{"formula": "Sr", "sg": "P63/mmc", "xc": "PBE", "remark": "without LO-TO splitting", "highest zone-center phonon frequency [cm-1]": 91}
{"formula": "MgTiO3", "sg": "C2/m", "case": "+4.5% biaxial strain in the (001) plane, other dimensions held", "measured": "unstrained MgTiO3 (R-3): highest zone-centre phonon = 714 cm⁻¹ (powder, 293 K, Raman spectroscopy)", "xc": "MACE-MPA-0+D3(BJ) (machine-learned potential)", "remark": "without LO-TO splitting", "highest zone-center phonon frequency [cm-1]": 781}